Computed values

formula, space group, case, experiment, functional, remark, result
rhombohedral Bi, -, -, -, PW91, doubtful, DOS within ~0.2 eV of E_F 0.076 states/eV per atom
MoTe4Br, "P-1, no. 2", "sheet, 1 layer", -, PBE+D3(BJ), doubtful, directional harmonic mean hole mass ⟨1/m_h*⟩⁻¹ 0.550 m_0
HfO2, Pca21, "(100) surface, 5.2 Å film", -, PBEsol, doubtful, shortest interatomic distance d_min 1.996 Å
Ta7TiC8, Pmmm, -, -, PBE, -, cell length a 3.154 Å; unit-cell parameter b 4.471 Å; cell length c 12.61 Å
TiTaSi4, "P21/m, no. 11", -, -, PBEsol, -, DOS within ~0.4 eV of E_F 0.405 states/eV per atom
NaCl-type KH(001) slab, -, 11.2 Å film, -, PBEsol, -, slab thickness between the outermost nuclei 8.416 Å
fcc Ti(110) slab, -, 10.0 Å film, -, PBE, -, DOS within ~0.2 eV of E_F 1.605 states/eV per atom
MoFePt2, P4/mmm, "(110) surface, 7.7 Å film", -, PBE, doubtful: it includes the strain energy of another functional's geometry, E_surf 2.53 J/m^2
Al5In3P4As2Sb2, Cm, -, -, PBE, -, m_e* 0.12 m_0
lautite (CuAsS), -, -, -, LDA, -, DOS within ~0.4 eV of E_F 0.105 states/eV per atom
α-quartz GeO2, -, -, "volume = 13.54 Å³/atom (298 K, diffraction)", PBEsol, -, V/N 13.6 Å³/atom
Sb2S3, "Pnma, no. 62", "sheet, 2 layers", "bulk Sb2S3 (Pnma): smallest direct gap = 1.72 eV (single crystal, direct, optical absorption)", PBE+D3(BJ), -, computed minimum direct band gap 1.330 eV
GaAlN2, P3m1, "(11-20) surface, 7.9 Å film", -, HSE06@PBE, -, computed minimum direct band gap 3.413 eV
Na2ReIBr5, -, sheet, -, PBE, -, maximum site-projected spin moment 2.332 Bohr magnetons
Ru, Fm-3m, -, Ru (P63/mmc): volume = 13.55 Å³/atom (diffraction), PBE, -, V/N 13.9 Å³/atom
CoAgIr, Imm2, "(100) surface, 6.7 Å film", -, PBE, -, DOS within ~0.2 eV of E_F 1.231 states/eV per atom; maximum site-projected spin moment 2.111 Bohr magnetons